[DFT-PBE] IrNb2O8Ru (Cmmm, #65), uniaxial [010] strain of -3%: longest distance from O to its first shell of neighbours = 2.041 Å, mean transverse strain = 0.523 %
[DFT-PBEsol] Ba2TaRuO6 (P4/mmm), -3% uniaxial strain along [100]: density of states within about 0.2 eV of the Fermi level = 0.388 states/eV per atom, largest spin moment on one atom = 0.035 μB
[optB88-vdW] Cu3Ru (P-6m2, #187) (remark: doubtful: it includes the strain energy of another functional's geometry): formation energy = 0.19 eV/atom
[PBE+D3(BJ)] orthorhombic S2Si, at 2 gigapascals: lattice constant a = 5.202 Å, lattice constant b = 9.014 Å, lattice constant c = 5.456 Å, density = 2.394 g/cm³, mean distance to the nearest neighbour = 2.131 Å, shortest distance from Si to its first shell of neighbours = 2.131 Å [expt.: S2Si (Ibam): a = 5.564 Å (structure determination, on the paper's own axes); S2Si (orthorhombic, Ibam) at ambient pressure: density 2.02 g/cm³]
[rev-vdW-DF2] ordered ZnSe0.25Te0.75 (P4mm, #99): volume = 26.1 Å³/atom
[DFT-PBEsol] Ge3Si (R-3m), +2% biaxial strain in the (0001) plane: volume = 22.7 Å³/atom
[GFN1-xTB (tight binding)] Mo3NbS8 (Pmm2, #25), +3% [100]/[001] shear strain (remark: doubtful: it relaxed to a cell whose proportions differ from the given one's by over 8%): computed band gap = 0.00 eV
[DFT (LDA)] Ag3Pt (Cmmm, #65): formation energy = -0.01 eV/atom
[r2SCAN+SOC] Au2O4S, 2D sheet: mean in-plane Young's modulus of the sheet = 30.28 N/m
[DFT-r2SCAN] In2NP (R3m, #160): density of states within about 0.2 eV of the Fermi level = 0.092 states/eV per atom
[rSCAN] InBN2 (R-3m): computed band gap = 0.64 eV
[DFT (LDA)] GeSi5TiW2 (I4mm, #107), +3% equibiaxial strain in (001), other strain components zero: computed band gap = 0.00 eV
[WC] CdMoO6Se, 2D sheet, strained +1.5% along both in-plane axes: electron effective mass = 2.80 m_e
[DFT-PBE] Co2HfSi2 (I4/mmm), at 12 GPa: volume = 12.7 Å³/atom
[DFT-PBE] AuCl6GaK2 (Fm-3m, #225): computed band gap = 0.00 eV
[DFT-PBEsol] Co2CuNi (R3m, #160): density of states within about 0.2 eV of the Fermi level = 0.874 states/eV per atom, mean Fermi velocity = 3.256 10⁵ m/s, spin polarisation near the Fermi level = -60.07 %, largest spin moment on one atom = 1.600 μB